According to SevenNet-l3i5 (machine-learned potential), SnLi2GeS4 (Cm) has a formation energy of -0.78 eV per atom. According to PET-OMAD-S (machine-learned potential), HgCdMgTe3 (P-4m2) (remark: without LO-TO splitting) has a highest zone-center phonon frequency of 266 cm⁻¹. In the lab, AgC2N3 (Pnma) shows a volume of 14.53 Å³/atom (diffraction). At the r²SCAN+rVV10+SOC level, AgC2N3 (Pnma) shows a volume of 13.7 Å³ per atom. At the r²SCAN level, K2NbSbO6 (Fm-3m) shows a calculated smallest direct gap of 2.958 eV. At the GGA-PBEsol level, AlMg4Ir4B (C2/m) shows a bulk modulus of 137 GPa. At the GGA-PBEsol level, AlRhW2 (I4/mmm) shows a density of 14.06 g/cm³, a mean distance to the nearest neighbour of 2.610 Å, a lattice constant a of 3.691 Å, a lattice constant c of 8.629 Å and a mean distance from the Al site to its 12 nearest neighbours of 2.762 Å. According to PET-OMat-S (machine-learned potential), Al2NbTi3C2 (P3m1) has a lowest optical phonon at the zone centre (negative if imaginary) of 88.87 cm⁻¹. Experiment gives CsAu (Pm-3m) a volume of 38.60 Å³/atom (293 K, diffraction). According to r²SCAN, cesium auride (P-6m2) has a volume of 47.4 Å³ per atom. At the GGA-PBEsol level, cubic NbBaO3 shows a resistivity at 300 K of 8.9 μΩ cm. At the evGW0@r²SCAN level, sodium hydrosulfide (I4/m) (-2.4% biaxial strain in the (001) plane) shows a calculated band gap of 5.29 eV. According to r²SCANh, K5H4F (Immm) has a calculated smallest direct gap of 4.818 eV. According to r²SCAN, AlRu3Ti2 (Cmmm) has a density of states within about 0.2 eV of the Fermi level of 0.459 states/eV per atom, a Drude plasma energy (mean over directions) of 4.427 eV and a resistivity times mean free path, ρλ (mean over directions) of 12.72 10⁻¹⁶ Ω m². At the GGA-PBEsol level, NiWP (P-62m) shows a formation energy of -0.46 eV per atom. According to HSE12s, L21 AlCo2Mn (-0.8% biaxial strain in the (001) plane) (remark: doubtful) has an energy relative to the unstrained cell of 0.978 meV/atom and a mean in-plane stress, positive in tension of -1.110 GPa. At the HSE level, Ba2RuInO6 (Fm-3m) (+1.5% biaxial strain in the (111) plane) (remark: not the ground state) shows a net magnetic moment of 0.30 μB per atom. According to HSE, MgLa2YN (P4/mmm) (remark: without LO-TO splitting) has a highest zone-center phonon frequency of 240 cm⁻¹. At the r²SCAN level, Hf2CGe (R3m) shows a volume of 15.9 Å³ per atom. According to GGA-PBEsol, Al2ZrSr3O9 (P-3m1) has a calculated band gap of 0.00 eV. According to AM05, Mo4TaCN4 (P3m1) has a density of states within about 0.2 eV of the Fermi level of 0.391 states/eV per atom. At the PBE0 level, lithium hexafluorotantalate (Fm-3m) shows a calculated band gap of 9.16 eV. In the lab, MgO (Fm-3m) shows a volume of 9.34 Å³/atom (300 K, diffraction). At the r²SCAN level, NiAs-type magnesium oxide shows a volume of 9.4 Å³ per atom. At the HSE level, NiSi2 (Fm-3m) (+2% uniaxial strain along [110]) (remark: without LO-TO splitting) shows a highest zone-center phonon frequency of 357 cm⁻¹. According to MS0, ordered GaAs0.8Sb0.2 (I-4) (remark: doubtful: it includes the strain energy of another functional's geometry) has a formation energy of -0.31 eV per atom. At the TASK level, PdRb2SSe (Imm2) shows a mean electron effective mass of 0.90 electron masses.